At the Boltzmann equation in PET-MAD, on a structure that the potential relaxed and DFT didn't level, AlGeTe₃ (space group No. 162) (temperature: 300) shows a κC/(κP + κC) at 300 K (phonon BTE, ML potential) of 4.46 %, a Γ_4ph/Γ_total of heat-carrying modes (300 K, BTE, ML potential) of 5.0 %, a Λ at κ_cum/κL = 0.5 (MLP-based phonon BTE, 300 K) of 49.5 nm, a MLIP lattice thermal conductivity in the a direction at 300 K from the phonon BTE of 5.34 W/m-K, a b-axis lattice thermal conductivity at 300 K (machine-learned interatomic potential, phonon BTE) of 5.34 W/m-K and a lattice thermal conductivity along the c axis at 300 K (BTE, MLIP) of 0.62 W/m-K.
At the r2SCAN level, Gd2Si2O7 (space group Pnma) (remark: without scattering by spins) shows a lattice thermal conductivity along the a axis at 300 K from the Boltzmann transport equation with r2SCAN of 4.11 W/m-K, a lattice thermal conductivity along the b axis at 300 K (BTE, r2SCAN) of 5.52 W/m-K, a lattice thermal conductivity along [001] at 300 K obtained by solving the BTE with r2SCAN force constants of 4.65 W/m-K, an isotropic average of the lattice thermal conductivity tensor at 300 K without isotopic disorder (phonon Boltzmann equation, r2SCAN meta-GGA) of 4.81 W/m-K and a LTC in the direction of easiest heat flow at 300 K from the phonon Boltzmann equation at the r2SCAN level of 5.52 W/m-K.
According to r2SCAN+rVV10, CsNa₂AsO₄ (space group No. 11) has a magnetization M of 0.00 μB/atom.
According to r2SCAN+rVV10, for the best-conducting or the mean polarisation, ZrIr₃Si₂ (space group No. 12) (remark: above a zero of ε1 at 0.56 eV that is too damped to count) has a lowest plasmon energy (best-conducting or mean polarization) of 22.24 eV.
According to r2SCAN, Hg₂PbSiP₄ (space group No. 82) has a calculated band gap of 0.16 eV.
At the HSE06 level, KSbB₂O₆ (space group No. 9) shows a calculated direct band gap of 5.24 eV.
According to G₀W₀@r2SCAN, with spin-orbit coupling where it matters, averaged at 300 K, over all directions, monoclinic aluminium niobate has a mean G₀W₀ electron effective mass of 1.58 m_e.
At the r2SCAN+U level, Ca8Fe5Al3O20 (space group P1) shows a formation enthalpy of -2.79 eV per atom.
At the HSE06 level, KCuTe (space group No. 194) shows a formation enthalpy of -0.76 eV per atom.
According to HSE06, Ca2V2O7 (space group P-1) has a volume of 13.3 A^3/atom.
According to r2SCAN, MgB₉N (space group No. 166) has a mass density of 2.60 g/cm³, an energy above the lowest-energy combination of other phases of -67 meV/atom and an atomisation energy per atom of 6.09 eV per atom. Measurements on it find a density of 2.57 g/cm³ (trigonal, X-ray density from lattice parameters).
According to r2SCAN, C15 LuFe₂ (space group No. 227) has a magnetization M of 1.24 μB/atom. In experiments on LuFe2 (Fd-3m), the saturation moment per atom is 1 μB (upper end of the range 2.85-3.00 quoted from two earlier measurements).
At the Boltzmann equation in r2SCAN level, Zn₃GaAlO₆ (space group No. 160) shows a relative coherence contribution to the lattice thermal conductivity at 300 K (BTE, r2SCAN) of 2.00 %, a κL,max/κL,min at 300 K (r2SCAN, BTE) of 1.56, a lowest principal lattice thermal conductivity at 300 K from the phonon Boltzmann equation with r2SCAN force constants of 10.21 W/m-K, an average phonon broadening relative to mode frequency at 300 K from the BTE with the r2SCAN functional of 1.90 %, a Tr(κL)/3 at 300 K from DFT (r2SCAN) and the Boltzmann transport equation of 14.02 W/m-K and a direction-averaged κL (r2SCAN, 300 K, 20 nm grains) of 5.51 W/m-K.
At the r2SCAN level, a (112̄2) slab of 14H-carborundum (remark: may be polar) shows a γ_surf of 3.27 J m-2. When SiC (phase not stated) is measured, the mean surface energy is 2.8 J/m² (ceramic).
According to r2SCAN+rVV10, without spin-orbit coupling, at 300 K, ordered CdTe₀.₈Se₀.₂ (space group No. 156) has an electron effective mass for density of states calculations of 0.13 m_e and a hole DOS mass of 1.27 m_e.
At the r2SCAN level, half-Heusler NbCoGe shows a hydrostatic piezoelectric coefficient dh of 0.0 pC/N, a maximum shear piezoelectric coefficient of 5.0 pC/N and a maximum thickness-shear electromechanical coupling coefficient k² of 1.0 %.
According to r2SCAN, LaSe₂ (lanthanum diselenide) (space group No. 14) has a B0 of 65 GPa.
At the r2SCAN level, Ce₄As₃ (space group No. 220) shows a volume of 27.0 A^3/atom.
According to rev-vdW-DF2, Dy2(CN2)3 (space group C2/m) has a mass density of 5.31 g/cm³ and an energy above the lowest-energy combination of other phases of -175 meV/atom.
At the B3LYP level, CuHg₂AlS₄ (space group No. 82) shows a calculated band gap of 1.49 eV.
At the HSE06 level, Tl₂MnSnSe₄ (space group No. 121) shows a calculated band gap of 1.15 eV.
According to r2SCAN+rVV10, Mg4ZnSe5 (space group I-4) has a formation enthalpy of -1.32 eV per atom.
According to r2SCAN, ordered Mg₀.₆Hg₀.₄Se (space group No. 44) has a volume of 27.4 A^3/atom.
At the r2SCAN+rVV10 level, Ho₃SnN (space group No. 221) shows a volume of 21.2 A^3/atom.
At the r2SCAN+rVV10 level, CuZnGaSe₃ (space group No. 20) shows a volume of 21.8 A^3/atom.
According to r2SCAN, from the optical spectrum, TiFe₆Al₆ (space group No. 71) has a conduction-electron plasma energy of 2.92 eV.
At the r2SCAN+D4 level, a (0001) slab of BiTe (bismuth monotelluride) (space group No. 164) shows a γ_surf of 0.13 J m-2.
At the Boltzmann equation in r2SCAN+U level, wolframite-type nickel(II) molybdate shows a wave-like tunneling fraction of the lattice thermal conductivity at 300 K from the Boltzmann transport equation with r2SCAN+U of 4.40 % and a mean fractional phonon linewidth ⟨Γ/ω⟩ at T = 300 K from r²SCAN+U of 1.9 %.
According to r2SCAN, the (010) surface of CaNiIn2 (space group Cmcm) (no spin) has a γ_surf of 0.77 J m-2.
According to r2SCAN+rVV10, Sc₂SbTe (space group No. 194) has a B0 of 72 GPa.
At the Boltzmann equation in the hybrid HSE06 level, InCrTeO₆ (space group No. 163) shows a relative coherence contribution to the lattice thermal conductivity at 300 K (BTE, HSE06) of 1.87 % and an average phonon linewidth-to-frequency ratio at 300 K from the Boltzmann transport equation with HSE06 of 0.78 %.
At the Boltzmann equation in PET-OMat, on a structure that the potential relaxed and DFT didn't level, CuV₂O₆ (copper(II) metavanadate) (space group No. 2) (temperature: 300) shows an average lattice thermal conductivity at 300 K from the Boltzmann transport equation with a machine-learned potential of 3.90 W/m-K, a largest principal value of the lattice thermal conductivity tensor at 300 K (machine learning interatomic potential, phonon BTE) of 5.43 W/m-K, a Boltzmann-transport lattice thermal conductivity κl along the poorest-conducting direction at 300 K from a machine-learned force field of 2.21 W/m-K, a lattice thermal conductivity anisotropy ratio κ_max/κ_min at 300 K (BTE, machine-learned potential) of 2.46, an average isotopically pure lattice thermal conductivity at 300 K (BTE, machine-learning potential) of 3.91 W/m-K and an average phonon broadening relative to mode frequency at 300 K from the BTE with a machine-learning force field of 3.14 %.